CrWN<sub>2</sub> (space group P-6m2) / revPBE (remark: doubtful) / maximum atom-resolved spin moment 1.017 μB
orthorhombic chromium orthovanadate (space group Cmcm), -1% uniaxial strain along [001] / SCAN / maximum atom-resolved spin moment 2.762 μB; vs experimental value: unstrained CrVO4 (CrVO4 type, Cmcm): ordered moment = 2.1 μB (for Cr, neutron diffraction)
NbV (space group Pm-3m) / rSCAN (remark: doubtful) / maximum atom-resolved spin moment 1.000 μB
ScCoNiO4 (space group Pmc21) / r2SCAN meta-GGA / maximum atom-resolved spin moment 1.910 μB
hexagonal gadolinium(III) oxide (space group P-3m1), -4.5% uniaxial strain along [1-100] / optB86b-vdW+U / maximum atom-resolved spin moment 6.841 μB
CaLaFe<sub>3</sub>O<sub>7</sub> (space group Cmm2) / r2SCAN meta-GGA / maximum atom-resolved spin moment 3.920 μB
2H-barium manganite (space group P6<sub>3</sub>/mmc) / r2SCAN meta-GGA / maximum atom-resolved spin moment 2.810 μB; vs experimental value: ordered moment = 1.31 μB (for Mn, 1.7 K, neutron powder diffraction)
MnCdTe2 (space group R3m) / DFT-LDA (remark: not the ground state) / maximum atom-resolved spin moment 4.733 μB